Compound, Symmetry, System, Theory, Remark, Result, experiment
As2Ba3In2P2, "Cm, #8", (001) in-plane biaxial strain of +0.75%, HSE06, -, V/N 31.6 Å³ per atom, -
AuIn3N4Sr4, "I4mm, #107", -, MACE-MPA-0 (machine-learned potential), -, V/N 20.6 Å³ per atom, -
Co6IrNi5, "Cmmm, #65", -, r2SCAN, -, magnetic moment 1.31 μ_B/atom, -
Cs2F5In, "P4/mmm, #123", -, HSE06+BSE, -, exciton binding energy (lowest direct state) 2.299 eV; E_opt (first bright exciton) 5.146 eV; RI at 589 nm (incl. excitons) 1.489, -
C6H12N2S4, "P-1, #2", -, r2SCAN+D3(BJ), doubtful, reciprocal of the direction-averaged inverse hole effective mass 2.117 m_e, -
Sn4Ta4TeSe3, I4mm, -, r2SCAN+D3(BJ), -, E_form -0.05 eV/atom, -
Al2CoCu3, "P4mm, #99", -, optB88-vdW, doubtful: it includes the strain energy of another functional's geometry, E_form -0.17 eV/atom, -
InNb2PdV2, "Cmm2, #35", "uniaxially strained by -2.4% along [010], zero transverse strain", r2SCAN, -, mean density of states in a window of roughly ±0.4 eV centred on EF 0.742 states/eV per atom; strain energy per atom 9.033 meV per atom; uniaxial normal stress (compression negative) -7.199 GPa, -
Rh3ScZr2, "Immm, #71", -, BEEF-vdW, -, calculated Eg 0.00 eV, -
Ga2N5Sc2Y, "R3m, #160", -, SevenNet-0 (machine-learned potential), -, V/N 11.4 Å³ per atom, -
MnCo7, P4/mmm, -, SevenNet-l3i5 (machine-learned potential), -, E_form 0.02 eV/atom, -
Nb5Si3, I4/mcm, -, MACE-MPA-0 (machine-learned potential), -, V/N 16.1 Å³ per atom, volume 15.91 Å³/atom (diffraction)
C12H16NiO2S8, P-1, -, evGW0@r2SCAN, -, calculated minimum vertical band gap 1.985 eV, -
LuSbO3, R3m, -, HSE06, -, "theoretical density 6.728 g/cc; avg. NN distance rNN 2.014 Å; cell length a 6.105 Å; c lattice constant 7.908 Å; ⟨dNN⟩ (Sb site, 6-fold coordination) 2.613 Å", -
PdPt4, "C2/m, #12", "ε_[010] = -1%, uniaxial", LDA, -, mean density of states in a window of roughly ±0.2 eV centred on EF 1.894 states/eV per atom, -
VMnCoPt, Pmmm, -, SevenNet-0 (machine-learned potential), doubtful: it relaxed to a cell whose proportions differ from the given one's by over 8%, Hill-averaged shear modulus GH 39.69 GPa; Young's modulus E in the Hill approximation 110.0 GPa; VRH Poisson's ratio 0.385; longitudinal sound speed in the polycrystalline material 4.366 km s⁻¹; S-wave velocity of the polycrystalline material 1.888 km s⁻¹; Debye temperature (elastic) 267.2 K, -
Mn4NiTa5, "P4/mmm, #123", -, PBEsol, without LO-TO splitting, highest optical phonon frequency at Γ 288 cm⁻¹, -
I4KSb, "C2/m, #12", -, r2SCAN+D3(BJ), -, calculated Eg 1.69 eV, -
CoRh2Se4, "C2/m, #12", under +3.6% shear between [001] and [010], BEEF-vdW, -, mean density of states in a window of roughly ±0.2 eV centred on EF 0.661 states/eV per atom; spin polarisation in the vicinity of the Fermi level -17.80 %; largest local spin magnetic moment μ_spin 0.666 μB, -
Co2Cu3Ni6Ru4, "C2/m, #12", "ε_[010] = -0.75%, uniaxial", PET-OMat-S (machine-learned potential), -, V/N 11.8 Å³ per atom, -
BiIn2Sb, "P-4m2, #115", -, LDA, -, bulk modulus B0 43 GPa, -
Ta2MoO8, Cmm2, at 15 GPa, r2SCAN, doubtful, me* 0.57 m_e, -
Ag2Lu, "P6/mmm, #191", -, mBEEF, -, mean density of states in a window of roughly ±0.2 eV centred on EF 0.570 states/eV per atom; avg. Fermi velocity vF 6.276 10⁵ m/s, -
CuAl, P-6m2, -, PBEsol, -, mean density of states in a window of roughly ±0.2 eV centred on EF 0.270 states/eV per atom; avg. Fermi velocity vF 11.60 10⁵ m/s; energy difference ΔE with respect to the Cmcm phase 178.3 meV per atom, -
B2GaNSb2, "P3m1, #156", -, rMS-RPBEl, -, E_form 0.25 eV/atom, -
9R-ZnS, R3m, -, HSE06, -, calculated minimum vertical band gap 3.326 eV; reciprocal of the direction-averaged inverse hole effective mass 0.434 m_e; Hill-averaged shear modulus GH 34.27 GPa; Young's modulus E in the Hill approximation 89.19 GPa; elastic stiffness c11 124.0 GPa; elastic stiffness c12 55.77 GPa, "ZnS (F-43m): Young's modulus 87.6 GPa; ZnS (sphalerite, F-43m): shear modulus 31.5 GPa (298 K); ZnS (wurtzite, P63mc): hole mass 0.6 m_e; ZnS (zincblende, F-43m): band gap 3.68 eV (300 K)"
F6Li2W, "P312, #149", -, PBEsol, -, mean density of states in a window of roughly ±0.2 eV centred on EF 1.603 states/eV per atom, -
C2H7N3O2, "P-1, #2", -, r2SCAN+D3(BJ), -, V/N 7.6 Å³ per atom, "volume 7.98 Å³/atom (293 K, diffraction)"
CuFe2Zr3, "Cmmm, #65", +2% biaxial (001) strain at constant perpendicular cell length, PET-OMat-S (machine-learned potential), -, strain energy per atom 10.80 meV per atom; average in-plane stress (tensile positive) 5.069 GPa, -
Y2Co4Si3P, P4mm, +1% uniaxial strain along [110], r2SCAN, -, cell length a 3.885 Å; c lattice constant 9.496 Å; theoretical density 6.125 g/cc; avg. NN distance rNN 2.394 Å; d_min(P–first shell) 2.221 Å; maximum first-shell P–neighbour separation r_max 2.456 Å, -
MnNPb2Sb, "P4/mmm, #123", -, SCAN, not the ground state, magnetic moment 0.85 μ_B/atom, -
CuS2Y, "P3m1, #156", -, OFR2, -, reciprocal of the direction-averaged inverse hole effective mass 0.616 m_e, -